Within DFT-PBEsol, FeZn₆ [Fm3̄m, cubic] (remark: doubtful) is found to have a largest atomic spin magnetic moment of 1.215 μB. In the lab, unstrained Sb4U3 (Th3P4 type, I-43d) shows an ordered moment of 1.72 μB (for U, U1-4 sites, net moment along [001]). Th3P4-type Sb₄U₃ (biaxially strained by +1.6% in the (111) plane) was studied in DFT-PBEsol, where its largest atomic spin magnetic moment equals 1.871 μB, its ΔE vs. the undeformed cell equals 5.648 meV atom⁻¹ and its average in-plane normal stress (+ tensile, − compressive) equals 2.184 GPa. Co₂Pt [C2/m, monoclinic] (↑↓↑↓ spin order) was studied in DFT-PBEsol, where its largest atomic spin magnetic moment equals 1.138 μB, its energy referenced to the solution from a parallel initial spin alignment equals 267.7 meV per Co atom and its mean density of states in a window of roughly ±0.4 eV centred on EF equals 2.063 states/eV per atom. Within DFT-r2SCAN, O₈U₃ [Cmmm, orthorhombic] (biaxially strained by +2.25% in the (010) plane) is found to have a largest atomic spin magnetic moment of 0.778 μB, a ΔE vs. the undeformed cell of 66.47 meV atom⁻¹ and an average in-plane normal stress (+ tensile, − compressive) of 10.10 GPa. Eu₂N₂O₂Si [P3̄m1, trigonal] was studied in DFT-r2SCAN, where its largest atomic spin magnetic moment equals 5.877 μB. CrF₆K [R3̄, rhombohedral] (uud spin arrangement) was studied in HISS, where its largest atomic spin magnetic moment equals 0.855 μB and its total energy with respect to the solution started from parallel spins equals 0.013 meV per Cr atom. Within DFT-HSE06, Ba₂MnSe₄ [Fmmm, orthorhombic] (remark: not the ground state) is found to have a largest atomic spin magnetic moment of 3.842 μB. Co₃Ga₆Ni₂Rh [I4/mmm, tetragonal] (at the lattice parameters of RhCo₃Ni₂Al₆) was studied in DFT (LDA) (remark: doubtful), where its largest atomic spin magnetic moment equals 0.001 μB. B₂O₆SnV [R3̄, rhombohedral] (uniaxial ε_[0001] = -2.4%, ε⊥ = 0) was studied in DFT-HSE06, where its largest atomic spin magnetic moment equals 1.000 μB, its ΔE vs. the undeformed cell equals 2.834 meV atom⁻¹ and its σ_uniaxial (tensile > 0) equals -3.010 GPa. Within v2-sregTM, BaMnO₆SrZr [F4̄3m, cubic] (parallel spin alignment) is found to have a largest atomic spin magnetic moment of 2.636 μB. KGdSSe [R3m] (on the lattice of KLaSSe) was studied in DFT-PBEsol, where its largest atomic spin magnetic moment equals 6.771 μB. Within HSE03, Cl₄CoCu₂ [I4̄2m, tetragonal] is found to have a largest atomic spin magnetic moment of 2.631 μB. Within DFT-PBEsol, CdCr2VO6 [R3] (R3 order with 12% unlike pairs) is found to have a largest atomic spin magnetic moment of 2.495 μB and a ΔE relative to the R3 ordered structure (100% unlike pairs) of 1.994 meV atom⁻¹. Within r²SCAN+rVV10, PbFe4As10O22 [P-1] (-0.5% biaxial strain in the (001) plane) (remark: not the ground state) is found to have a largest atomic spin magnetic moment of 4.084 μB. Measurements on F2Ni (rutile with small orthorhombic distortion below TN, P42/mnm) find an ordered moment of 1.96 μB (single crystal, for Ni, 10 K, high-energy nonresonant magnetic x-ray diffraction). Within DFT-PBEsol, PdF2-type F₂Ni [Pa3̄, cubic] (moments at tetrahedral angles) is found to have a largest atomic spin magnetic moment of 1.615 μB and a relative energy E_rel (ferromagnetic start = 0) of -42.54 meV per Ni atom. Within DFT-HSE06, GaNiO₆Sc₂ [R3, rhombohedral] (at the lattice parameters of Sc₂NiAlO₆) is found to have a largest atomic spin magnetic moment of 1.151 μB. Within DFT-PBEsol, Mn₂PtTi [P4/mmm, tetragonal] (↑↓↑↓ spin order) is found to have a largest atomic spin magnetic moment of 2.079 μB, an E − E(FM start) of 3.604 meV per Mn atom and a mean density of states in a window of roughly ±0.4 eV centred on EF of 1.182 states/eV per atom. EuHCl [P4/nmm] (+0.5% uniaxial strain along [110]) was studied in DFT-PBEsol, where its largest atomic spin magnetic moment equals 6.636 μB, its ΔE vs. the undeformed cell equals 0.078 meV atom⁻¹ and its σ_uniaxial (tensile > 0) equals 0.421 GPa. Within DFT-r2SCAN, Na2MnF6 [P-31m] (spins alternating (10-10) planes) is found to have a largest atomic spin magnetic moment of 2.575 μB and a total energy relative to the ferromagnetically initialized calculation of -0.13 meV per Mn atom. Within DFT-PBEsol, Li₂MoNa₂O₄ [C2/m, monoclinic] (remark: doubtful: differences from other cells or methods may come from unequal k-meshes, smearings or other settings) is found to have a largest atomic spin magnetic moment of 1.185 μB. Within DFT-HSE06, CuMnS₂ [P6₃/mmc, hexagonal] (at the lattice parameters of CuCoS₂) is found to have a largest atomic spin magnetic moment of 2.083 μB. AsFeO₆Sr₂ [I4/m, tetragonal] (AFM, alternating (110) planes) was studied in DFT-PBEsol, where its largest atomic spin magnetic moment equals 3.797 μB, its median of the optical transition energies equals 3.407 eV and its relative energy vs. the run started from ferromagnetic order equals -146.1 meV per Fe atom. Within DFT (LDA), MgMnSe₂ [P4̄m2, tetragonal] (at 1.5 gigapascals) is found to have a largest atomic spin magnetic moment of 4.380 μB. Within PBEsol+U, CaMnF6 [R-3] is found to have a largest atomic spin magnetic moment of 2.851 μB. CoRh₄Ti₅ [P4/mmm, tetragonal] was studied in DFT-PBEsol (remark: doubtful), where its largest atomic spin magnetic moment equals 0.180 μB. Within r²SCAN+D4, C₁₀H₂₄Cu₂N₄O₈ [P1̄, triclinic] (at 1 gigapascals) (remark: not the ground state) is found to have a largest atomic spin magnetic moment of 0.640 μB. Measurements on NiCO3 (R-3c) find an ordered moment of 1.9 μB (for Ni, at 4.5 K, by neutron diffraction, on a powder). Within DFT-r2SCAN, NiCO3 [R-3c] (-1% uniaxial strain along [1-100]) (remark: not the ground state) is found to have a largest atomic spin magnetic moment of 1.703 μB, a ΔE vs. the undeformed cell of 0.768 meV atom⁻¹ and a σ_uniaxial (tensile > 0) of -2.519 GPa. BaCo₂O₅Y [P4/mmm, tetragonal] (ferromagnetic configuration) was studied in DFT-HSE06, where its largest atomic spin magnetic moment equals 2.923 μB. Cl₆FeMg [R3̄, rhombohedral] (AFM, alternating (0001) planes) was studied in SOGGA, where its largest atomic spin magnetic moment equals 1.653 μB. Within HSE12, Cr3PtN [P-4m2] is found to have a largest atomic spin magnetic moment of 2.688 μB. Within revTPSS, Mn₃S₂Se [P6₃mc, hexagonal] is found to have a largest atomic spin magnetic moment of 4.455 μB. Within PBEsol+SOC, Lu₂NiO₄ [Fmmm, orthorhombic] is found to have a largest atomic spin magnetic moment of 1.149 μB and a largest absolute orbital contribution to an atom's magnetic moment of 0.065 μB.